First-principles data

compound	symmetry	measured	functional	remark	result
AgCd2GaSe2S2	Cm	-	Boltzmann equation in r2SCAN+rVV10	-	share of the lattice thermal conductivity that is tunnelling between modes at 300 K by the Boltzmann equation in r2SCAN 10.00 %; ratio of the best direction's lattice thermal conductivity to the worst's at 300 K by the Boltzmann equation in r2SCAN 1.53; lattice thermal conductivity in its worst direction at 300 K by the Boltzmann equation in r2SCAN 0.78 W/(m K); mean width of the phonons, as a share of their frequency, at 300 K by the Boltzmann equation in r2SCAN 4.20 %; mean lattice thermal conductivity at 300 K by the Boltzmann equation in r2SCAN 0.97 W/(m K)
Mg2TaN3	Cmc21	-	Boltzmann equation in r2SCAN	-	share of the lattice thermal conductivity that is tunnelling between modes at 300 K by the Boltzmann equation in r2SCAN 0.45 %; ratio of the best direction's lattice thermal conductivity to the worst's at 300 K by the Boltzmann equation in r2SCAN 1.20; lattice thermal conductivity in its worst direction at 300 K by the Boltzmann equation in r2SCAN 31.37 W/(m K); mean width of the phonons, as a share of their frequency, at 300 K by the Boltzmann equation in r2SCAN 0.59 %; mean lattice thermal conductivity in r2SCAN at 300 K 33.75 W/(m K)
NdSc(PO4)2	I-4m2	-	Boltzmann equation in r2SCAN	-	share of the lattice thermal conductivity that is tunnelling between modes at 300 K by the Boltzmann equation in r2SCAN 11.01 %; ratio of the best direction's lattice thermal conductivity to the worst's at 300 K by the Boltzmann equation in r2SCAN 1.06; lattice thermal conductivity in its worst direction at 300 K by the Boltzmann equation in r2SCAN 3.88 W/(m K); mean width of the phonons, as a share of their frequency, at 300 K by the Boltzmann equation in r2SCAN 2.53 %; mean lattice thermal conductivity at 300 K by the Boltzmann equation in r2SCAN 3.97 W/(m K); mean lattice thermal conductivity in r2SCAN at 300 K in grains of 20 nm 2.44 W/(m K)
MgHgSn2P4	I-4	-	Boltzmann equation in r2SCAN+rVV10	-	share of the lattice thermal conductivity that is tunnelling between modes at 300 K by the Boltzmann equation in r2SCAN 1.34 %; ratio of the best direction's lattice thermal conductivity to the worst's at 300 K by the Boltzmann equation in r2SCAN 1.25; lattice thermal conductivity in its worst direction at 300 K by the Boltzmann equation in r2SCAN 3.84 W/(m K); mean width of the phonons, as a share of their frequency, at 300 K by the Boltzmann equation in r2SCAN 0.91 %; mean lattice thermal conductivity in r2SCAN with dispersion forces at 300 K 4.48 W/(m K)
CdSbP	C2	-	Boltzmann equation in r2SCAN+rVV10	-	share of the lattice thermal conductivity that is tunnelling between modes at 300 K by the Boltzmann equation in r2SCAN 2.21 %; ratio of the best direction's lattice thermal conductivity to the worst's at 300 K by the Boltzmann equation in r2SCAN 1.53; lattice thermal conductivity in its worst direction at 300 K by the Boltzmann equation in r2SCAN 2.16 W/(m K); mean width of the phonons, as a share of their frequency, at 300 K by the Boltzmann equation in r2SCAN 2.09 %; mean lattice thermal conductivity at 300 K by the Boltzmann equation in r2SCAN 2.57 W/(m K)
Y3GaO6	Cmc21	-	Boltzmann equation in r2SCAN	-	share of the lattice thermal conductivity that is tunnelling between modes at 300 K by the Boltzmann equation in r2SCAN 7.71 %; ratio of the best direction's lattice thermal conductivity to the worst's at 300 K by the Boltzmann equation in r2SCAN 1.66; lattice thermal conductivity in its worst direction at 300 K by the Boltzmann equation in r2SCAN 4.38 W/(m K); mean width of the phonons, as a share of their frequency, at 300 K by the Boltzmann equation in r2SCAN 1.80 %; mean lattice thermal conductivity in r2SCAN at 300 K 5.75 W/(m K)
Y3BiO7	Cmcm	-	Boltzmann equation in r2SCAN	-	share of the lattice thermal conductivity that is tunnelling between modes at 300 K by the Boltzmann equation in r2SCAN 19.56 %; ratio of the best direction's lattice thermal conductivity to the worst's at 300 K by the Boltzmann equation in r2SCAN 1.38; lattice thermal conductivity in r2SCAN at 300 K in the worst direction 2.45 W/(m K); mean width of the phonons, as a share of their frequency, at 300 K by the Boltzmann equation in r2SCAN 5.87 %; mean lattice thermal conductivity at 300 K by the Boltzmann equation in r2SCAN 2.81 W/(m K)
BaLaGaO4	P212121	-	Boltzmann equation in r2SCAN	-	share of the lattice thermal conductivity that is tunnelling between modes at 300 K by the Boltzmann equation in r2SCAN 21.00 %; ratio of the best direction's lattice thermal conductivity to the worst's at 300 K by the Boltzmann equation in r2SCAN 1.05; lattice thermal conductivity in its worst direction at 300 K by the Boltzmann equation in r2SCAN 1.98 W/(m K); mean width of the phonons, as a share of their frequency, in r2SCAN at 300 K 3.2 %; mean lattice thermal conductivity at 300 K by the Boltzmann equation in r2SCAN 2.04 W/(m K)
ScAsTe	Pnma	-	Boltzmann equation in r2SCAN	-	share of the lattice thermal conductivity that is tunnelling between modes at 300 K by the Boltzmann equation in r2SCAN 3.61 %; ratio of the best direction's lattice thermal conductivity to the worst's at 300 K by the Boltzmann equation in r2SCAN 1.70; lattice thermal conductivity in its worst direction at 300 K by the Boltzmann equation in r2SCAN 3.39 W/(m K); mean width of the phonons, as a share of their frequency, at 300 K by the Boltzmann equation in r2SCAN 1.08 %; mean lattice thermal conductivity in r2SCAN at 300 K 4.5 W/(m K)
CuBS2	I-42d	-	Boltzmann equation in r2SCAN	-	share of the lattice thermal conductivity that is tunnelling between modes at 300 K by the Boltzmann equation in r2SCAN 1.93 %; ratio of the best direction's lattice thermal conductivity to the worst's at 300 K by the Boltzmann equation in r2SCAN 1.17; lattice thermal conductivity in its worst direction at 300 K by the Boltzmann equation in r2SCAN 11.00 W/(m K); mean width of the phonons, as a share of their frequency, at 300 K by the Boltzmann equation in r2SCAN 1.60 %; mean lattice thermal conductivity at 300 K by the Boltzmann equation in r2SCAN 11.61 W/(m K)
KLaTe2	R-3m	-	Boltzmann equation in r2SCAN	-	share of the lattice thermal conductivity that is tunnelling between modes at 300 K by the Boltzmann equation in r2SCAN 2.63 %; ratio of the best direction's lattice thermal conductivity to the worst's at 300 K by the Boltzmann equation in r2SCAN 2.27; lattice thermal conductivity in r2SCAN at 300 K in the worst direction 1.42 W/(m K); mean width of the phonons, as a share of their frequency, at 300 K by the Boltzmann equation in r2SCAN 1.53 %; mean lattice thermal conductivity at 300 K by the Boltzmann equation in r2SCAN 2.62 W/(m K)
WSe2	R3m	WSe2 (P63/mmc): thermal conductivity 2.45 W/(m K) (along c, 295 K, time-domain thermoreflectance)	Boltzmann equation in r2SCAN+rVV10	relaxed again to a volume 9% larger than its try's	share of the lattice thermal conductivity that is tunnelling between modes at 300 K by the Boltzmann equation in r2SCAN 0.06 %; ratio of the best direction's lattice thermal conductivity to the worst's at 300 K by the Boltzmann equation in r2SCAN 24.95; lattice thermal conductivity in its worst direction at 300 K by the Boltzmann equation in r2SCAN 2.24 W/(m K); mean width of the phonons, as a share of their frequency, at 300 K by the Boltzmann equation in r2SCAN 0.21 %; mean lattice thermal conductivity at 300 K by the Boltzmann equation in r2SCAN 38.05 W/(m K)
CdAlSbS	R3m	-	Boltzmann equation in r2SCAN+rVV10	-	share of the lattice thermal conductivity that is tunnelling between modes at 300 K by the Boltzmann equation in r2SCAN 0.58 %; ratio of the best direction's lattice thermal conductivity to the worst's at 300 K by the Boltzmann equation in r2SCAN 1.20; lattice thermal conductivity in its worst direction at 300 K by the Boltzmann equation in r2SCAN 8.82 W/(m K); mean width of the phonons, as a share of their frequency, at 300 K by the Boltzmann equation in r2SCAN 1.13 %; mean lattice thermal conductivity at 300 K by the Boltzmann equation in r2SCAN 9.98 W/(m K)
Mg3Ti2O7	Cmc21	-	Boltzmann equation in r2SCAN	-	share of the lattice thermal conductivity that is tunnelling between modes at 300 K by the Boltzmann equation in r2SCAN 27.84 %; ratio of the best direction's lattice thermal conductivity to the worst's at 300 K by the Boltzmann equation in r2SCAN 1.12; lattice thermal conductivity in its worst direction at 300 K by the Boltzmann equation in r2SCAN 3.60 W/(m K); mean width of the phonons, as a share of their frequency, at 300 K by the Boltzmann equation in r2SCAN 3.19 %; mean lattice thermal conductivity in r2SCAN at 300 K 3.79 W/(m K)
hübnerite (MnWO4)	-	-	Boltzmann equation in r2SCAN	-	share of the lattice thermal conductivity that is tunnelling between modes at 300 K by the Boltzmann equation in r2SCAN 5.38 %; mean width of the phonons, as a share of their frequency, at 300 K by the Boltzmann equation in r2SCAN 1.93 %
Ga2TeSe2	I41md	-	Boltzmann equation in r2SCAN+rVV10	-	share of the lattice thermal conductivity that is tunnelling between modes at 300 K by the Boltzmann equation in r2SCAN 2.21 %; ratio of the best direction's lattice thermal conductivity to the worst's at 300 K by the Boltzmann equation in r2SCAN 1.04; lattice thermal conductivity in its worst direction at 300 K by the Boltzmann equation in r2SCAN 3.01 W/(m K); mean width of the phonons, as a share of their frequency, at 300 K by the Boltzmann equation in r2SCAN 1.12 %; mean lattice thermal conductivity at 300 K by the Boltzmann equation in r2SCAN 3.10 W/(m K)
In2SnSe	I-42d	-	Boltzmann equation in r2SCAN+rVV10	-	share of the lattice thermal conductivity that is tunnelling between modes at 300 K by the Boltzmann equation in r2SCAN 2.82 %; mean width of the phonons, as a share of their frequency, at 300 K by the Boltzmann equation in r2SCAN 2.09 %
NaAlSi2O6 jadeite	-	thermal conductivity 5.611 W/(m K) (jadeite, 298 K)	Boltzmann equation in r2SCAN	-	share of the lattice thermal conductivity that is tunnelling between modes at 300 K by the Boltzmann equation in r2SCAN 6.00 %; ratio of the best direction's lattice thermal conductivity to the worst's at 300 K by the Boltzmann equation in r2SCAN 1.49; lattice thermal conductivity in its worst direction at 300 K by the Boltzmann equation in r2SCAN 8.26 W/(m K); mean width of the phonons, as a share of their frequency, in r2SCAN at 300 K 1.3 %; mean lattice thermal conductivity in r2SCAN at 300 K 9.62 W/(m K)
Ti8In4BN3	P-3m1	-	Boltzmann equation in r2SCAN	-	share of the lattice thermal conductivity that is tunnelling between modes at 300 K by the Boltzmann equation in r2SCAN 0.73 %; mean width of the phonons, as a share of their frequency, in r2SCAN at 300 K 0.7 %
BiInSe3	R3m	-	Boltzmann equation in r2SCAN+rVV10	-	share of the lattice thermal conductivity that is tunnelling between modes at 300 K by the Boltzmann equation in r2SCAN 13.11 %; ratio of the best direction's lattice thermal conductivity to the worst's at 300 K by the Boltzmann equation in r2SCAN 2.62; lattice thermal conductivity in its worst direction at 300 K by the Boltzmann equation in r2SCAN 0.47 W/(m K); mean width of the phonons, as a share of their frequency, at 300 K by the Boltzmann equation in r2SCAN 4.99 %; mean lattice thermal conductivity at 300 K by the Boltzmann equation in r2SCAN 0.97 W/(m K)
pyrite-type MgSe2	-	-	Boltzmann equation in r2SCAN	-	share of the lattice thermal conductivity that is tunnelling between modes at 300 K by the Boltzmann equation in r2SCAN 2.38 %; ratio of the best direction's lattice thermal conductivity to the worst's at 300 K by the Boltzmann equation in r2SCAN 1.00; lattice thermal conductivity in its worst direction at 300 K by the Boltzmann equation in r2SCAN 6.42 W/(m K); mean width of the phonons, as a share of their frequency, at 300 K by the Boltzmann equation in r2SCAN 1.27 %; mean lattice thermal conductivity in r2SCAN at 300 K 6.4 W/(m K)
GdAsTe	Pnma	-	Boltzmann equation in r2SCAN	-	share of the lattice thermal conductivity that is tunnelling between modes at 300 K by the Boltzmann equation in r2SCAN 2.41 %; mean width of the phonons, as a share of their frequency, at 300 K by the Boltzmann equation in r2SCAN 0.85 %
α-Ge3N4	-	-	Boltzmann equation in r2SCAN	-	share of the lattice thermal conductivity that is tunnelling between modes at 300 K by the Boltzmann equation in r2SCAN 0.87 %; ratio of the best direction's lattice thermal conductivity to the worst's at 300 K by the Boltzmann equation in r2SCAN 1.53; lattice thermal conductivity in its worst direction at 300 K by the Boltzmann equation in r2SCAN 38.62 W/(m K); mean width of the phonons, as a share of their frequency, at 300 K by the Boltzmann equation in r2SCAN 0.21 %; mean lattice thermal conductivity in r2SCAN at 300 K 45.5 W/(m K)
kesterite Cu2BeSnSe4	-	-	Boltzmann equation in r2SCAN	-	share of the lattice thermal conductivity that is tunnelling between modes at 300 K by the Boltzmann equation in r2SCAN 1.67 %; ratio of the best direction's lattice thermal conductivity to the worst's at 300 K by the Boltzmann equation in r2SCAN 1.03; lattice thermal conductivity in its worst direction at 300 K by the Boltzmann equation in r2SCAN 6.20 W/(m K); mean width of the phonons, as a share of their frequency, at 300 K by the Boltzmann equation in r2SCAN 1.90 %; mean lattice thermal conductivity in r2SCAN at 300 K 6.26 W/(m K)